First-principles data

formula	space group	case	experiment	theory	remark	result
LiLuTe₂	P3̄m1	-	-	HSE06	-	volume 27.6 Å³/atom
Sr₅CaO₆	C2/m	(010) face, thickness t = 16.1 Å	-	LDA	doubtful: it includes the strain energy of another functional's geometry	surface energy 1.32 J/m2
Nb₆InS₈	P3	neutral sulfur vacancy (site 2 of 4), 30-atom supercell, referenced to the pure elements	-	r2SCAN	-	formation energy 3.50 eV
Ti₃Co₂Al	P4/mmm	(110) face, thickness t = 8.0 Å	-	r2SCAN	doubtful	work function 4.22 eV
anti-CdCl2-type Cs2O	R-3m	neutral Li interstitial, 36-atom cell	-	r2SCAN	doubtful: the moment doesn't fit the electron count, so bands are partly filled on this k-mesh	net spin moment of the cell 0.774 μB; largest spin moment on one atom 0.022 μB
Hf2CSb	P63/mmc	neutral Hf-on-Sb antisite, 32-atom cell, from the pure elements	-	PBEsol	-	formation energy 2.25 eV
WCo₂Pt	I4̄m2	(100) face, thickness t = 3.7 Å	-	PBEsol+SOC	-	density of states within about 0.2 eV of the Fermi level 1.579 states/eV per atom; largest orbital moment on one atom, in size 0.115 μB
La₂MnAuN	P4/mmm	-	-	HSE06	-	largest spin moment on one atom 3.687 μB
ordered MgS₀.₆Se₀.₄	Immm	-	-	MS2	doubtful: it includes the strain energy of another functional's geometry	formation energy -1.48 eV/atom
ordered Ga₀.₇₅Al₀.₂₅As	P3m1	tellurium-for-arsenic substitution (site 6 of 8), 1 out of 24	-	PET-OMAD-S+D3(BJ) (machine-learned potential)	-	substitution energy 0.30 eV
Ni2AgIn	P-6m2	Hg substituting for Ag (site 2 of 3), 1 in 9	-	HSE06	-	density of states within about 0.4 eV of the Fermi level 0.469 states/eV per atom
V₅Mo₄Rh	P4/mmm	(101) face, thickness t = 11.9 Å	-	r2SCAN	-	density of states within about 0.2 eV of the Fermi level 0.929 states/eV per atom
layered perovskite K₂SrTa₂O₇	-	-	optical gap = 3.8 eV (roughly, at an unstated temperature, by diffuse reflectance, on a powder)	TM	-	theoretical widest gap near the Fermi level 2.175 eV; theoretical gap between filled and empty levels 2.175 eV
Li₂EuGeS₄	I4̄2m	(100) face, thickness t = 16.2 Å	-	r2SCAN	-	ionization energy 4.54 eV
Ba₂YHfO₆	Fm3̄m	neutral antisite yttrium on the barium sublattice, 40-atom supercell, referenced to the pure elements	-	r2SCAN	-	formation energy -1.10 eV
Sc3SiN	-	(100) film, about 9 Å thick (on the ordered crystal's own axes), with In for the outermost Sc	-	optB88-vdW	-	work function 4.05 eV
In₇Te₁₀	R32	nickel-for-tellurium substitution (site 5 of 5), 1 out of 20	-	PBEsol+DMFT	-	largest lasting moment of a d shell in the paramagnet 0.005 μB; largest instantaneous moment of a d shell 0.486 μB
MgYNi2Si2	P-3m1	(11-20) surface, 6.0 Å film	-	MGGAC	-	theoretical band gap 0.00 eV
Fr2LiInCl6	Fm-3m	neutral Cl vacancy, 30-atom cell, from the pure elements	-	PBEsol	-	formation energy 2.69 eV
lanthanum yttrium oxide (LaYO₃)	R3̄	-	-	HSE06	-	lattice constant a 5.966 Å; lattice constant c 15.54 Å; density 5.737 g/cm³; mean distance to the nearest neighbour 2.276 Å; mean distance from Y to its 6 nearest neighbours 2.293 Å
In2Ga6P3As5	P1	neutral As-on-Ga antisite (site 4 of 6), 32-atom cell, from the pure elements	-	LDA	doubtful: it includes the strain energy of another functional's geometry	formation energy 1.98 eV
Sr₂PtSn₆	P3̄m1	(101̄0) face, thickness t = 11.6 Å	-	LDA	-	theoretical band gap 0.00 eV
Sc₈Hf₂Zr	P1̄	(110) face, thickness t = 8.6 Å	-	r2SCAN	-	surface energy 1.56 J/m2
Ba₂IrPdIn₄	Amm2	-	-	PBEsol	-	formation energy -0.50 eV/atom